DFT results

With r²SCAN with independent particles and HSE06's gap, where absorption reaches 1 per μm, we obtain for monoclinic NaSi2BO6 in C2, monoclinic (gap: HSE06, wavelength: 589, thickness: 500) an E(α = 1 μm⁻¹) of 8.18 eV.
Calculations on trigonal Na3MnRhO3F2 in P3m1, trigonal with r²SCAN+U yield a stabilization energy of the most stable spin configuration found, collinear or not, relative to the trial's own configuration of 15.3 meV per magnetic atom, a stabilisation energy of non-collinear magnetic order at fixed crystal structure of 20.3 meV per magnetic atom, a spin-spin angle θij of the nearest noncollinear pair of 120 deg, an E(lowest collinear) − E(noncollinear) of 15.3 meV per magnetic atom, an energy gain of noncoplanar order over the lowest coplanar or collinear state of 0.0 meV per magnetic atom and an energy gain of the most stable spin configuration, collinear or otherwise, over ferromagnetic alignment of 170 meV per magnetic atom.
With r²SCAN, we obtain for trigonal SrBe2(PO4)2 in P-3, trigonal a formation energy of -2.9 eV per atom.
With PBE, we obtain for orthorhombic potassium cuprate(III) in Cmcm, orthorhombic a formation energy of -1.0 eV per atom.
With HSE06, we obtain for monoclinic cadmium orthotellurate a formation energy of -1.1 eV per atom.
Calculations on GaRuO4 in I41md with r²SCAN yield a maximum atomic magnetic moment μ_max of 1.40 μ_B and a saturation magnetisation μ_0M_s of 0.00 T.
Calculations on cubic MnFe12N4 in Im-3, cubic with a learned potential, which relaxed it where DFT didn't yield a volume of the structure optimised with an ML potential alone of 10.68 Å³ per atom, a MLIP formation energy of the MLIP-relaxed structure of 0.064 eV per atom and a ML-predicted energy above hull at the ML-relaxed geometry of 133 meV/atom.
Calculations on Na2ZnAs in Cmcm with PBE yield an average volume per atom of 23 Å³ per atom.
Calculations on rhombohedral tantalum ditelluride in R-3m, rhombohedral with r²SCAN+rVV10 yield an average volume per atom of 28 Å³ per atom. When TaTe2 (C2/m) is measured, the volume is 26.32 Å³/atom (diffraction).
Calculations on L21 Ru2TiSi with r²SCAN+rVV10 yield an average volume per atom of 13 Å³ per atom.
Calculations on tetragonal SrLa2Sc2O7 in I4/mmm, tetragonal with r²SCAN yield a formation energy of -3.6 eV per atom.
Calculations on BeHF in Pmna with HSE06 yield a calculated bandgap of 7.0 eV.
Calculations on tetragonal Ba2LaTaO6 in I4/m, tetragonal with r²SCAN yield a crystallographic density Dx of 7.09 g/cc and an atomisation energy per atom of 6.68 eV per atom.
With r²SCAN, we obtain for monoclinic Cr3OsO6(OH)2 in C2/m, monoclinic a maximum atomic magnetic moment μ_max of 2.39 μ_B.
With optB86b-vdW, we obtain for orthorhombic Pb2BrF3 in Pmn21, orthorhombic a formation energy of -2.0 eV per atom.
With HSE06, we obtain for NiFe5O8 in R-3m a bandgap calculated with the HSE06 hybrid functional of 0.80 eV.
Calculations on cubic Hg2ScAlF6 in Fm-3m, cubic with r²SCAN yield a crystallographic density Dx of 7.25 g/cc, a formation energy with respect to competing phases of 415 meV/atom and an atomisation energy per atom of 4.22 eV per atom.
Calculations on tetragonal BaTa2O5F2 in I4/mmm, tetragonal with HSE06 yield a calculated lowest direct bandgap of 4.00 eV.
With HSE06, we obtain for orthorhombic Sr6ThO8 in Cmmm, orthorhombic a calculated lowest direct bandgap of 5.00 eV.
With r²SCAN+U, we obtain for monoclinic NaV4O10 in P21/c, monoclinic (remark: the magnetic order is undecided) a net magnetic moment μ of 0.0 μB/atom.
Calculations on orthorhombic TiRuAs in Pnma, orthorhombic with r²SCAN yield a current spin polarization P (majority minus minority) of 0.0 %.
Calculations on monoclinic NbNCl2 in P21/m, monoclinic with r²SCAN+rVV10 yield a crystallographic density Dx of 3.08 g/cc, a formation energy with respect to competing phases of 51 meV/atom and an atomisation energy per atom of 4.90 eV per atom.
With r²SCAN+U, we obtain for cubic double perovskite Sr2MnMoO6 in Fm-3m, cubic a maximum atomic magnetic moment μ_max of 4.11 μ_B, a saturation magnetisation μ_0M_s of 0.00 T and an energetic preference for ferromagnetism over the lowest-lying alternative ordering of -19 meV per magnetic atom. As measured, Sr2MnMoO6 (P21/c) has an ordered moment of 4.17 μB (for Mn, 1.8 K, neutron powder diffraction).
Calculations on tetragonal Cr2BeB2 in P4/mbm, tetragonal with r²SCAN yield a maximum atomic magnetic moment μ_max of 0.97 μ_B, a saturation magnetisation μ_0M_s of 0.57 T, a magnitude of the spin polarization at the Fermi level of 97 % and an energetic preference for ferromagnetism over the lowest-lying alternative ordering of 86 meV per magnetic atom.